Simulation summary

[DD-r2SCANH] t-Na₃SbS₄: calculated widest band gap in the vicinity of the Fermi level = 4.096 eV, calculated energy gap between occupied and unoccupied states = 4.096 eV
[HSE06+D3(BJ)] ZnC2O4 in P21/c, Cd substituting for Zn, 1 in 4: calculated widest band gap in the vicinity of the Fermi level = 5.056 eV, calculated energy gap between occupied and unoccupied states = 5.056 eV
[DFT-PBEsol] Ga5Al3P3As5 in P3m1, neutral Al-on-P antisite (site 2 of 3), 48-atom cell: calculated widest band gap in the vicinity of the Fermi level = 0.323 eV, calculated energy gap between occupied and unoccupied states = 0.000 eV
[HISS] CsRbHgSn in Amm2: calculated widest band gap in the vicinity of the Fermi level = 0.632 eV, calculated energy gap between occupied and unoccupied states = 0.632 eV
[hybrid DFT (HSE06)] rhombohedral Ba₂BiTaO₆, substitutional vanadium on the Bi site, 1 in 4 (remark: doubtful): calculated widest band gap in the vicinity of the Fermi level = 2.126 eV [experiment: Ba2BiTaO6 (R-3): band gap = 3.2 eV (film, 40 nm, optical absorption)]
[hybrid DFT (HSE06)] strontium cadmium oxide (Sr₂CdO₃) in Imm2, orthorhombic: calculated widest band gap in the vicinity of the Fermi level = 2.871 eV, calculated energy gap between occupied and unoccupied states = 2.871 eV
[hybrid DFT (HSE06)] InGaSSe in P2/m, Cd substituting for In, 1 in 8: calculated widest band gap in the vicinity of the Fermi level = 1.356 eV, calculated energy gap between occupied and unoccupied states = 0.000 eV
[hybrid DFT (HSE06)] zirconium titanium tin selenide (ZrTi₂SnSe₈), two-dimensional crystal: calculated widest band gap in the vicinity of the Fermi level = 0.450 eV, calculated energy gap between occupied and unoccupied states = 0.450 eV
[B1WC] ZnCN2 in R-3m: calculated widest band gap in the vicinity of the Fermi level = 3.319 eV, calculated energy gap between occupied and unoccupied states = 3.319 eV [experiment: ZnCN2 (I-42d): band gap = 4.32 eV (indirect gap)]
[MS1] PdSe₂O₅ in C2/c, monoclinic, substitutional Sb on the Se site, 1 in 8: calculated widest band gap in the vicinity of the Fermi level = 1.308 eV, calculated energy gap between occupied and unoccupied states = 0.191 eV
[hybrid DFT (HSE06)] iridium bismuth sulfide (IrBiS) in P2₁3, cubic, substitutional Sn on the Bi site, 1 in 16: calculated widest band gap in the vicinity of the Fermi level = 1.363 eV, calculated energy gap between occupied and unoccupied states = 0.000 eV
[SCAN+rVV10] thallium rhenium chloride (Tl₂ReCl₆) in Fm3̄m, cubic, substitutional Pb on the Tl site, 1 in 8 (remark: not the ground state; doubtful: the cell's symmetry or starting geometry may have kept it from a lower structure): calculated widest band gap in the vicinity of the Fermi level = 1.289 eV, calculated energy gap between occupied and unoccupied states = 0.000 eV
[DFT-PBEsol] GaAlBN₃ in P2₁, monoclinic: calculated widest band gap in the vicinity of the Fermi level = 4.027 eV, calculated energy gap between occupied and unoccupied states = 4.027 eV
[PBEsol0] potassium cadmium fluoride (KCd₂F₅) in Immm, orthorhombic, substitutional O on the F site (3-fold site), 1 in 20 (remark: doubtful: the cell isn't fully relaxed): calculated widest band gap in the vicinity of the Fermi level = 3.787 eV, calculated energy gap between occupied and unoccupied states = 3.787 eV, total spin moment ms of the cell = 1 μ_B, largest on-site spin moment = 0.882 μ_B
[DSH] indium gallium aluminum arsenide (In₄Ga₃AlAs₈) in Pm, monoclinic, neutral antisite In on the Ga sublattice (site 1 of 3), 32-atom cell: calculated widest band gap in the vicinity of the Fermi level = 1.006 eV, calculated energy gap between occupied and unoccupied states = 1.006 eV
[hybrid DFT (HSE06)] NbSeO₅ in P1, triclinic, neutral Ar interstitial, 28-atom cell: calculated widest band gap in the vicinity of the Fermi level = 3.899 eV, calculated energy gap between occupied and unoccupied states = 3.899 eV
[hybrid DFT (HSE06)] chalcopyrite CdGeP2 in I-42d, N substituting for P, 1 in 16: calculated widest band gap in the vicinity of the Fermi level = 1.346 eV, calculated energy gap between occupied and unoccupied states = 1.346 eV [experiment: undoped CdGeP2 (chalcopyrite, I-42d): band gap = 1.8 eV (298 K)]
[hybrid DFT (HSE06)] UPdCu₄ intermetallic in F4̄3m, cubic: calculated widest band gap in the vicinity of the Fermi level = 0.440 eV, calculated energy gap between occupied and unoccupied states = 0.440 eV
[hybrid DFT (HSE06)] copper gallium aluminum telluride (Cu₂GaAlTe₄) in I4̄2m, tetragonal, substitutional Li on the Cu site, 1 in 8: calculated widest band gap in the vicinity of the Fermi level = 1.112 eV, calculated energy gap between occupied and unoccupied states = 1.112 eV [experiment: Cu2GaAlTe4 (alloy, I-42d): band gap = 1.45 eV (nanostructure)]
[B3LYP] chalcopyrite ZnSnP₂: calculated widest band gap in the vicinity of the Fermi level = 1.902 eV, calculated energy gap between occupied and unoccupied states = 1.902 eV [experiment: band gap = 1.66 eV (chalcopyrite, at Γ)]
[GW (G0W0@HSE06)] tantalum chloride (TaCl₄) in C2/m, monoclinic, neutral Cl-site vacancy (site 1 of 3), 40-atom cell (remark: doubtful): calculated widest band gap in the vicinity of the Fermi level = 2.135 eV
[DFT-PBEsol] MgCu₂SiSe₄ in Pmn2₁, orthorhombic, substitutional Ni on the Cu site, 1 in 8 (remark: doubtful): calculated widest band gap in the vicinity of the Fermi level = 0.484 eV
[DFT (r2SCAN)] cadmium mercury sulfide (Cd₂HgS₃) in Cc, monoclinic: calculated widest band gap in the vicinity of the Fermi level = 0.917 eV, calculated energy gap between occupied and unoccupied states = 0.917 eV
[DFT (r2SCAN)] Ag2HgSiS4 in Pmn21, Sb substituting for Hg, 1 in 4: calculated widest band gap in the vicinity of the Fermi level = 0.537 eV, calculated energy gap between occupied and unoccupied states = 0.537 eV